Computed values

r²SCAN predicts that manganese substituting for vanadium in scheelite-type scandium vanadate (space group #88) (1 in 4) has a unit-cell parameter a of 4.838 Å, a c lattice constant of 10.64 Å, an average bond length at the dopant site (4 nearest neighbors) of 1.701 Å and a relative variation of the volume per atom of -0.351 %.
HSE06 predicts that tetragonal BeGeAs2 (space group #122) has a unit-cell parameter a of 5.395 Å, a c lattice constant of 10.84 Å, a calculated density of 4.874 g/cc, a mean nearest-neighbour distance of 2.298 Å and a shortest interatomic distance d_min of 2.253 Å.
r²SCAN predicts that Sb substituting for Hg in Mg2HgS3 (space group Fdd2) (1 in 4) has a unit-cell parameter a of 8.128 Å, a unit-cell parameter b of 24.64 Å, a c lattice constant of 11.57 Å, an average bond length at the dopant site (4 nearest neighbors) of 2.800 Å and a relative variation of the volume per atom of 1.902 %.
r²SCAN gives lanthanum substituting for titanium in γ-titanium aluminide (1 in 16) a unit-cell parameter a of 2.851 Å, a c lattice constant of 4.089 Å, an average bond length at the dopant site (12 nearest neighbors) of 2.981 Å and a relative variation of the volume per atom of 3.509 %.
r²SCAN predicts that tetragonal Ni12Au2Co13 (space group #139) (far pair) has a unit-cell parameter a of 7.495 Å, a c lattice constant of 10.73 Å and a shortest Au–Au distance of 3.524 Å.
r²SCAN gives sulfur substituting for oxygen (3-fold site) in orthorhombic AlLiSi2O6 (space group #21) (1 in 18) a unit-cell parameter a of 5.233 Å, a unit-cell parameter b of 9.239 Å, a c lattice constant of 5.480 Å, an average bond length at the dopant site (3 nearest neighbors) of 2.210 Å and a relative variation of the volume per atom of 1.698 %.
r²SCAN predicts that tin substituting for gallium in tetragonal GaMn2Ta (space group #123) (1 in 8) (remark: doubtful: the cells may be in different spin or electronic states, so their differences needn't come from the stated change) has a unit-cell parameter a of 4.231 Å, a c lattice constant of 3.268 Å, an average bond length at the dopant site (14 nearest neighbors) of 2.896 Å and a relative variation of the volume per atom of 6.634 %.
r²SCAN gives platinum substituting for indium in L12 InAg3 (1 in 8) a unit-cell parameter a of 4.169 Å, an average bond length at the dopant site (12 nearest neighbors) of 2.908 Å and a relative variation of the volume per atom of -1.111 %.
r²SCAN predicts that platinum substituting for palladium in orthorhombic Zn2PdBa (space group #63) (1 in 8) has a unit-cell parameter a of 4.206 Å, a unit-cell parameter b of 11.60 Å, a c lattice constant of 7.676 Å, an average bond length at the dopant site (6 nearest neighbors) of 2.600 Å and a relative variation of the volume per atom of -0.047 %.
r²SCAN predicts that monoclinic Sn2Ga3Co5 (space group #11) has a unit-cell parameter a of 4.076 Å, a unit-cell parameter b of 11.12 Å and a c lattice constant of 6.424 Å.
r²SCAN+D3(BJ) predicts that TaW3S5Se3 (space group P1) has a unit-cell parameter a of 3.258 Å, a unit-cell parameter b of 5.643 Å and a c lattice constant of 12.96 Å.
HSE06 gives monoclinic FeLiSi2O6 (space group #15) (remark: not the ground state) a unit-cell parameter a of 9.708 Å, a unit-cell parameter b of 8.724 Å, a c lattice constant of 5.304 Å, a calculated density of 3.395 g/cc, a mean nearest-neighbour distance of 1.685 Å and a conventional-cell β of 110.6 °. In experiments on it, a = 9.664, b = 8.66, c = 5.293 Å (powder, 295 K, X-ray diffraction, on the paper's own axes).
r²SCAN+D3(BJ) gives niobium substituting for hafnium (6-fold site) in trigonal TaHf2S5Te (space group #156) (1 in 8) a unit-cell parameter a of 3.556 Å, a c lattice constant of 18.21 Å, an average bond length at the dopant site (6 nearest neighbors) of 2.493 Å and a relative variation of the volume per atom of -1.318 %.
r²SCAN gives HfZr3Al2C2 (space group P3m1) a unit-cell parameter a of 3.305 Å and a c lattice constant of 14.53 Å.
r²SCAN predicts that antimony substituting for tin (next to 1 Ge, 1 Si and 2 Sn) in triclinic Sn3Ge5Si6 (space group #1) (1 in 6) has a unit-cell parameter a of 4.066 Å, a unit-cell parameter b of 7.055 Å, a c lattice constant of 12.16 Å, an average bond length at the dopant site (4 nearest neighbors) of 2.700 Å and a relative variation of the volume per atom of 0.075 %.
r²SCAN gives monoclinic PbRh16Ge11Si4 (space group #8) a unit-cell parameter a of 11.32 Å, a unit-cell parameter b of 13.24 Å and a c lattice constant of 8.563 Å.
PBEsol predicts that rhombohedral Ti3Si5C8 (space group #160) has a unit-cell parameter a of 3.144 Å and a c lattice constant of 63.08 Å.
r²SCAN predicts that scandium substituting for calcium in rhombohedral MgCaLi2Cl6 (space group #146) (1 in 4) has a unit-cell parameter a of 6.454 Å, a c lattice constant of 17.79 Å, an average bond length at the dopant site (6 nearest neighbors) of 2.627 Å and a relative variation of the volume per atom of -1.118 %.
r²SCAN predicts that Hf substituting for Ti in Ti2VMo2 (space group R-3m) (1 in 14) has a unit-cell parameter a of 4.440 Å, a c lattice constant of 13.65 Å, an average bond length at the dopant site (14 nearest neighbors) of 2.943 Å and a relative variation of the volume per atom of 0.929 %.
r²SCAN gives indium substituting for germanium (site 3 of 3) in orthorhombic AgPt3Sr2Ge4 (space group #21) (1 in 12) a unit-cell parameter a of 6.351 Å, a unit-cell parameter b of 6.328 Å, a c lattice constant of 10.15 Å, an average bond length at the dopant site (5 nearest neighbors) of 2.766 Å and a relative variation of the volume per atom of 1.660 %.
r²SCAN predicts that monoclinic Ag2PtRhBa8 (space group #10) has a unit-cell parameter a of 7.659 Å, a unit-cell parameter b of 9.429 Å and a c lattice constant of 7.782 Å.
r²SCAN gives tetragonal Cr5B2Ge (space group #140) a unit-cell parameter a of 5.591 Å and a c lattice constant of 10.49 Å.
r²SCAN predicts that Ba4SrAu2O8 (space group I4/mmm) has a unit-cell parameter a of 8.554 Å and a c lattice constant of 6.987 Å.
r²SCAN predicts that arsenic substituting for nitrogen in rhombohedral Y2NO (space group #166) (1 in 7) has a unit-cell parameter a of 3.486 Å, a c lattice constant of 17.00 Å, an average bond length at the dopant site (6 nearest neighbors) of 2.625 Å and a relative variation of the volume per atom of 4.953 %.